With r²SCAN+rVV10, we obtain for spinel MnV2O4 an elastic stiffness constant C33 of 219 GPa, an elastic stiffness constant C44 of 64.3 GPa and an elastic stiffness constant C66 of 64.3 GPa.
Calculations on chalcopyrite cadmium tin arsenide in I-42d with RPBE yield an elastic stiffness constant C33 of 60.5 GPa, an elastic stiffness constant C44 of 29.7 GPa and an elastic stiffness constant C66 of 28.6 GPa.
With HSEsol, we obtain for half-Heusler titanium cobalt antimonide in F-43m an elastic stiffness constant C33 of 324 GPa, an elastic stiffness constant C44 of 81.1 GPa and an elastic stiffness constant C66 of 81.1 GPa.
With revTPSS, we obtain for pyrochlore yttrium dititanate an elastic stiffness constant C33 of 342 GPa, an elastic stiffness constant C44 of 101 GPa and an elastic stiffness constant C66 of 101 GPa. When Y2Ti2O7 (Fd-3m) is measured, the C44 is 97.18 GPa (single crystal, resonant ultrasound spectroscopy).
Calculations on akimotoite (magnesium metasilicate) in R-3 with LAK yield an elastic stiffness constant C33 of 387 GPa, an elastic stiffness constant C44 of 109 GPa and an elastic stiffness constant C66 of 161 GPa. In experiments on it, the C33 is 382 GPa (ilmenite, single crystal), the C44 is 106 GPa (ilmenite structure, 298 K) and the C66 is 152 GPa (ilmenite, single crystal).
With vdW-DF2, we obtain for chalcopyrite CuGaS2 in I-42d an elastic stiffness constant C33 of 85.4 GPa, an elastic stiffness constant C44 of 42.0 GPa and an elastic stiffness constant C66 of 42.2 GPa.
Calculations on α-cobalt(II) orthosilicate with r²SCAN+rVV10 yield an elastic stiffness constant C33 of 312 GPa, an elastic stiffness constant C44 of 67.8 GPa and an elastic stiffness constant C66 of 52.4 GPa.
With r²SCAN+rVV10, we obtain for orthorhombic CuSe3Br in Pmna an elastic stiffness constant C33 of 63.6 GPa, an elastic stiffness constant C44 of 16.6 GPa and an elastic stiffness constant C66 of 11.3 GPa.
Calculations on KTP-type rubidium titanyl phosphate with revPBE yield an elastic stiffness constant C33 of 125 GPa, an elastic stiffness constant C44 of 45.9 GPa and an elastic stiffness constant C66 of 40.3 GPa.
With r²SCAN, we obtain for spinel zinc chromite an elastic stiffness constant C33 of 277 GPa, an elastic stiffness constant C44 of 91.8 GPa and an elastic stiffness constant C66 of 91.8 GPa.
Calculations on chalcopyrite copper gallium selenide with r²SCAN+D3 yield an elastic stiffness constant C33 of 99.9 GPa, an elastic stiffness constant C44 of 44.7 GPa and an elastic stiffness constant C66 of 45.1 GPa.
With vdW-DF3-opt2, we obtain for D03-ordered triiron aluminide an elastic stiffness constant C33 of 230 GPa, an elastic stiffness constant C44 of 148 GPa and an elastic stiffness constant C66 of 148 GPa. In the lab, Fe3Al (Fm-3m) shows a C44 of 131.7 GPa.
With r²SCAN+D3, we obtain for tetragonal CsPb2Br5 in I4/mcm an elastic stiffness constant C33 of 18.5 GPa, an elastic stiffness constant C44 of 10.5 GPa and an elastic stiffness constant C66 of 17.3 GPa.
Calculations on TiP-type molybdenum monocarbide with rev-vdW-DF2 yield an elastic stiffness constant C33 of 482 GPa, an elastic stiffness constant C44 of 172 GPa and an elastic stiffness constant C66 of 178 GPa.
Calculations on B2 ruthenium aluminide with BLYP yield an elastic stiffness constant C33 of 286 GPa, an elastic stiffness constant C44 of 98.0 GPa and an elastic stiffness constant C66 of 98.0 GPa.
Calculations on titanite-type CaSi2O5 in C2/c with HSE06+D3 yield an elastic stiffness constant C33 of 394 GPa, an elastic stiffness constant C44 of 27.4 GPa and an elastic stiffness constant C66 of 99.3 GPa.
Calculations on modified-fluorite ruthenium(IV) oxide with HSEsol yield an elastic stiffness constant C33 of 484 GPa, an elastic stiffness constant C44 of 199 GPa and an elastic stiffness constant C66 of 199 GPa. In experiments on it, the C44 is 144 GPa (Brillouin scattering).
With r²SCAN+D4, we obtain for antifluorite magnesium germanide in Fm-3m an elastic stiffness constant C33 of 126 GPa, an elastic stiffness constant C44 of 49.7 GPa and an elastic stiffness constant C66 of 49.7 GPa. In the lab, it shows a C44 of 46.5 GPa.
Calculations on β-gallium(II) sulfide with optB86b-vdW yield an elastic stiffness constant C33 of 37.2 GPa, an elastic stiffness constant C44 of 10.3 GPa and an elastic stiffness constant C66 of 40.8 GPa. As measured, it has a C33 of 38 GPa (Brillouin scattering by Polian et al.), a C44 of 9.96 GPa and a C66 of 44.3 GPa (Brillouin scattering by Polian et al.).
With PBE, we obtain for cadmium silicon phosphide chalcopyrite an elastic stiffness constant C33 of 100 GPa, an elastic stiffness constant C44 of 52.9 GPa and an elastic stiffness constant C66 of 49.8 GPa.
Calculations on orthorhombic Mg10Si3O14(OH)4 in Pnn2 with BLYP yield an elastic stiffness constant C33 of 252 GPa, an elastic stiffness constant C44 of 75.3 GPa and an elastic stiffness constant C66 of 73.6 GPa.
With PBE0, we obtain for antifluorite Mg2Sn in Fm-3m an elastic stiffness constant C33 of 87.3 GPa, an elastic stiffness constant C44 of 38.1 GPa and an elastic stiffness constant C66 of 38.1 GPa. Experimentally, it has a C44 of 36.6 GPa (sound velocities).
Calculations on zinc-blende aluminium phosphide with PBE+D3 yield an elastic stiffness constant C33 of 130 GPa, an elastic stiffness constant C44 of 61.8 GPa and an elastic stiffness constant C66 of 61.8 GPa.
With LAK, we obtain for chalcopyrite CdGeAs2 in I-42d an elastic stiffness constant C33 of 73.0 GPa, an elastic stiffness constant C44 of 39.6 GPa and an elastic stiffness constant C66 of 35.7 GPa. When CdGeAs2 (I-42d) is measured, the C33 is 86.6 GPa (single crystal), the C44 is 42.1 GPa (chalcopyrite, single crystal, 290 K, ultrasonic wave velocity) and the C66 is 40.8 GPa (tetragonal, single crystal, 298 K).
With LDA, we obtain for RbCaF3 in Pm-3m an elastic stiffness constant C33 of 142 GPa, an elastic stiffness constant C44 of 20.1 GPa and an elastic stiffness constant C66 of 20.1 GPa.
With r²SCAN+D4, we obtain for manganese aluminum oxide spinel in Fd-3m an elastic stiffness constant C33 of 281 GPa, an elastic stiffness constant C44 of 105 GPa and an elastic stiffness constant C66 of 105 GPa. As measured, MnAl2O4 (Fd-3m) has a C44 of 124.9 GPa (single crystal, Brillouin scattering).
Calculations on Nb4AlC3 in P63/mmc with HSE06+D3 yield an elastic stiffness constant C33 of 413 GPa, an elastic stiffness constant C44 of 204 GPa and an elastic stiffness constant C66 of 180 GPa.
Calculations on rock-salt NaF in Fm-3m with vdW-DF2 yield an elastic stiffness constant C33 of 106 GPa, an elastic stiffness constant C44 of 27.8 GPa and an elastic stiffness constant C66 of 27.8 GPa. As measured, NaF (Fm-3m) has a C44 of 28.22 GPa.
With r²SCAN, we obtain for sylvanite AgAuTe4 an elastic stiffness constant C33 of 76.2 GPa, an elastic stiffness constant C44 of 14.9 GPa and an elastic stiffness constant C66 of 23.1 GPa.
Calculations on zirconium tin carbide MAX phase with rVV10 yield an elastic stiffness constant C33 of 227 GPa, an elastic stiffness constant C44 of 87.8 GPa and an elastic stiffness constant C66 of 77.6 GPa.
Calculations on half-Heusler ZrCoSb with PBE yield an elastic stiffness constant C33 of 267 GPa, an elastic stiffness constant C44 of 67.5 GPa and an elastic stiffness constant C66 of 67.5 GPa.
With AM05, we obtain for TbB4 in P4/mbm an elastic stiffness constant C33 of 452 GPa, an elastic stiffness constant C44 of 119 GPa and an elastic stiffness constant C66 of 134 GPa.